First-principles data

[WC] AuPt5V4 (No. 123), (110) face, 7.6 Å slab (remark: doubtful: it includes the strain energy of another functional's geometry): surface energy γ = 2.85 J/m^2
[optB88-vdW] Ta2Nb4As3P3 (Cm), Ge substituting for P (next to 5 Nb and 1 Ta), 1 in 9: average DOS within approximately ±0.4 eV of the Fermi level = 0.339 states/eV per atom
[HISS] BiInTi6 (No. 38), neutral V_{Ti} (site 2 of 4), simulation box of 32 atoms: average DOS within approximately ±0.4 eV of the Fermi level = 0.754 states/eV per atom
[rMS-RPBEl] AlGaO3 (No. 11): calculated energy band gap = 3.96 eV [observed: AlGaO3 (alloy, R-3c): band gap = 6.45 eV (film, XPS energy-loss onset)]
[DD-RSH-CAM] monoclinic As2Se3 (P21/c), I substituting for Se (site 2 of 3), 1 in 24: calculated ε(lowest unoccupied) − ε(highest occupied) = 1.010 eV, cell spin magnetic moment = 1 Bohr magnetons, largest local magnetic moment (spin contribution) = 0.339 Bohr magnetons
[rVV10] CuYMgP2 (No. 156): me* = 0.48 m_e
[DFT (PBEsol)] PtSc6Te2 (No. 189), (10-10) face, 6.7 Å slab: calculated energy band gap = 0.00 eV
[DFT (PBEsol)] HgCd5S4Se2 (No. 156), Bi_{Hg}, 1/4 substitution: calculated maximum bandgap in the neighbourhood of the Fermi energy = 0.688 eV, calculated ε(lowest unoccupied) − ε(highest occupied) = 0.000 eV
[r2SCAN meta-GGA] La3Mn2Sb3O14 (R-3m): largest local magnetic moment (spin contribution) = 4.533 Bohr magnetons
[r2SCAN meta-GGA] B33 PtHf, neutral V_{Pt}, simulation box of 24 atoms: average outward displacement of the defect's nearest neighbors = -0.036 Å, largest atomic shift in the host crystal = 0.133 Å
[DFT-LDA] HgGeSe (P3m1), Ga substituting for Hg, 25% Ga: average DOS within approximately ±0.4 eV of the Fermi level = 0.292 states/eV per atom
[HSE03] Hf4NbS10 (C2/m), Sb substituting for S (site 3 of 5), 1 in 30 (remark: doubtful: the cells may differ in a second way, such as a distortion that only some of them made, so their differences needn't come from the stated change): average DOS within approximately ±0.4 eV of the Fermi level = 0.072 states/eV per atom
[DFT (PBEsol)] MgCa5 (No. 187), neutral V_{Ca} (site 2 of 3), simulation box of 24 atoms: average DOS within approximately ±0.4 eV of the Fermi level = 1.209 states/eV per atom
[DD-PBE0] Cd5HgS2Se4 (P3), Au substituting for Cd (next to 1 S and 3 Se), 1 in 15 (remark: doubtful): calculated maximum bandgap in the neighbourhood of the Fermi energy = 0.474 eV, calculated ε(lowest unoccupied) − ε(highest occupied) = 0.474 eV
[r2SCAN meta-GGA] Mo5Ti2 (No. 166), Pb_{Mo} (site 2 of 3), 1/20 substitution: a-axis length = 4.453 Å, c-axis length = 19.43 Å, average of the 14 shortest interatomic distances from the doping site = 2.977 Å, relative change in volume per atom = 1.754 %
[r2SCAN meta-GGA] delafossite CuGaO2 (R-3m), Re substituting for Ga, 14.3% Re (remark: doubtful: the run may have ended in a false, metastable or unconverged electronic or spin state): cell spin magnetic moment = 2.074 Bohr magnetons, largest local magnetic moment (spin contribution) = 1.310 Bohr magnetons
[HSE06 hybrid DFT] NiEuSi2 (No. 63) (remark: not the ground state): average DOS within approximately ±0.2 eV of the Fermi level = 0.353 states/eV per atom, near-EF spin polarization = 7.51 %, largest local magnetic moment (spin contribution) = 6.831 Bohr magnetons
[HISS+SOC] ordered InAs0.2Sb0.8 (No. 82), (100) face, 15.2 Å slab: ionisation energy = 4.61 eV
[HSE06 hybrid DFT] Pd9TiTe2 (No. 123): average DOS within approximately ±0.4 eV of the Fermi level = 0.472 states/eV per atom
[HSE06 hybrid DFT] In4NPAs2 (Pm), Zn substituting for In (site 1 of 4), 1 in 16: energy of substitution = 0.57 eV
[r2SCAN meta-GGA] La2CuSi2 (C2/m): average volume per atom = 22.8 Å³ per atom
[BEEF-vdW] NbZrHf2N3 (No. 160), (11-20) face, 7.9 Å slab (remark: doubtful: it includes the strain energy of another functional's geometry): surface energy γ = 2.24 J/m^2
[PBEsol+DMFT] MoTa6 (No. 166): largest lasting magnetic moment of any d shell in the paramagnetic regime = 0.091 Bohr magnetons, instantaneous d-shell moment (maximum over sites) = 1.735 Bohr magnetons
[BEEF-vdW] ScCo2 (Fd-3m), neutral Sc-on-Co antisite, 24-atom cell, Sc-rich: defect formation energy = 0.71 eV
[DFT-LDA] Hf4TiSSe9, neutral Ti-on-Hf antisite (site 2 of 4) in a sheet, 30-atom cell: conduction band minimum below the vacuum level = 5.48 eV
[HSE06 hybrid DFT] Al7GaN7As (No. 6), Sc_{Al} (site 1 of 7), 1/14 substitution: energy of substitution = -0.69 eV
[PET-OMAD-S (machine-learned potential)] SnRh2Y (No. 194), neutral V_{Sn}, 32-atom supercell, referenced to the pure elements: defect formation energy = 3.68 eV
[r2SCAN meta-GGA] InGeS3, isolated sheet: conduction band minimum below the vacuum level = 4.46 eV
[BEEF-vdW] Zr2Mg (No. 12): average DOS within approximately ±0.4 eV of the Fermi level = 0.896 states/eV per atom
[r2SCAN meta-GGA] In3Au3Sb (No. 148), (10-11) face, 13.2 Å slab: WF = 4.29 eV
[HSE06 hybrid DFT] Sc3Pd2Al3Si (P31m): average DOS within approximately ±0.4 eV of the Fermi level = 0.324 states/eV per atom
[DFT (PBEsol)] FeRbSe2 (No. 15), As_{Se}, 1/16 substitution (remark: doubtful: the moment doesn't fit the electron count, so bands are partly filled on this k-mesh): cell spin magnetic moment = 0.651 Bohr magnetons, largest local magnetic moment (spin contribution) = 2.727 Bohr magnetons